HoDy4V2B6 (space group R-3m)
functional: PBE
lattice constant a: 5.469 Å
lattice constant c: 24.04 Å

orthorhombic BaTiO3
functional: PBE
lattice constant a: 3.982 Å
lattice constant b: 5.807 Å
lattice constant c: 5.859 Å
density: 5.716 g/cm³
mean distance to the nearest neighbour: 2.069 Å
shortest distance from Ba to its first shell of neighbours: 2.792 Å
measured: a = 3.99, b = 5.669, c = 5.682 Å (diffraction, on the paper's own axes); BaTiO3 (P4mm): density 5.9 g/cm³